formula	symmetry	system	experiment	theory	remark	result
Hf₃Zr₃RuN₇	I4mm	-	-	PET-OMAD-S (machine-learned potential)	-	elastic constant C44 103.7 GPa; Poisson's ratio (Hill average) 0.262; longitudinal speed of sound in a polycrystal 6.465 km/s; transverse speed of sound in a polycrystal 3.674 km/s; elastic Debye temperature 541.0 K
Si₂GeO₆	C222	-	-	GGA-PBE	doubtful	hole mass (harmonic mean over directions) 2.801 m_e
Si₅Ge₇	C2	-	-	GGA-PBEsol	-	volume 19.2 Å³/atom
β-Sn₃N₄	P6₃/m	-	-	PET-OMAD-S (machine-learned potential)	-	elastic constant C11 151.1 GPa; elastic constant C12 108.9 GPa; elastic constant C13 68.72 GPa; elastic constant C33 237.9 GPa; elastic constant C44 -15.63 GPa
CuInClBr	Amm2	-	-	rev-vdW-DF2	-	volume 25.0 Å³/atom
w-BN	-	-	-	PET-OMat-S+D3(BJ) (machine-learned potential)	-	lowest optical phonon at the zone centre (negative if imaginary) 460.2 cm⁻¹
AcH2	Fm-3m	-0.75% uniaxial strain along [111]	-	r²SCAN	-	lowest optical phonon at the zone centre (negative if imaginary) 785.9 cm⁻¹
Ga3AsP2O12	C2	-0.8% biaxial strain in the (100) plane	-	GGA-PBEsol	without LO-TO splitting	top optical phonon 1155 cm-1
ScYLu₂O₆	R32	at 3 GPa	-	MACE-MPA-0 (machine-learned potential)	-	volume 13.5 Å³/atom
Sn₃S₂Se	P3̄m1	-	-	DFT-LDA	-	shear modulus (Hill average) 32.51 GPa; Young's modulus (Hill average) 83.15 GPa; elastic constant C11 105.1 GPa; elastic constant C12 33.00 GPa; elastic constant C13 50.66 GPa; elastic constant C33 84.93 GPa
VOCl	-	sheet, -2% biaxial strain in its plane	-	HSE	-	largest spin moment on one atom 1.878 μB
ε-Bi₂O₃	Pccn	-	volume = 17.62 Å³/atom (293 K, diffraction)	PBE+D3(BJ)	doubtful	volume 17.4 Å³/atom
Bi₂In₄SeTe₈	Cm	-	-	r2SCAN+D3(BJ)	-	density 6.817 g/cm³; mean distance to the nearest neighbour 2.900 Å; lattice constant a 22.23 Å; lattice constant b 4.269 Å; lattice constant c 11.30 Å; β of the conventional cell 116.0 °
Pb₃SSe₂	P3̄m1	-	-	TASK	doubtful	hole mass (harmonic mean over directions) 0.148 m_e
ordered Ga₀.₂Al₀.₈P	Imm2	-1% uniaxial strain along [010]	-	PET-OMat-S+D3(BJ) (machine-learned potential)	-	volume 20.1 Å³/atom
ordered Hf₀.₅Ti₀.₅RuO₄	P2/m	+2.4% uniaxial strain along [100]	-	GGA-PBEsol	doubtful: the average over energy may be far from the value at the Fermi level itself, and can even change the other way	density of states within about 0.4 eV of the Fermi level 0.648 states/eV per atom
BaTi2HfO6	P4/mmm	-	-	LAK	-	density of states within about 0.2 eV of the Fermi level 0.438 states/eV per atom; spin polarisation near the Fermi level 31.59 %; largest spin moment on one atom 0.441 μB
Ni2CuSn	Fm-3m	-	-	PET-OMat-S (machine-learned potential)	-	energy of formation -0.14 eV/atom
Pt₂Au₂CdGe	P6̄m2	at 4.5 GPa	-	GGA-PBE	-	density of states within about 0.2 eV of the Fermi level 0.390 states/eV per atom
NbVC	P3m1	-	-	GGA-PBEsol	doubtful: it includes the strain energy of another functional's geometry	energy of formation -0.48 eV/atom
Ca₃Pb	Pm3̄m	-0.8% uniaxial strain along [001]	-	AM05	-	mean Fermi velocity 2.487 10⁵ m/s
Re₃Co₅	Pmm2	-2.4% biaxial strain in the (010) plane	-	GGA-PBEsol	-	longest distance from Re to its first shell of neighbours 2.694 Å; strain normal to the (010) plane 1.750 %
ordered Na₀.₅Li₀.₅FeF₃	Amm2	spins ferromagnetic	-	GGA-PBEsol	-	lattice constant a 7.400 Å; lattice constant b 2.833 Å; lattice constant c 10.18 Å; density 3.979 g/cm³; mean distance to the nearest neighbour 2.072 Å
LiCuH₂	I4̄2d	-	-	GGA-PBE	-	volume 8.5 Å³/atom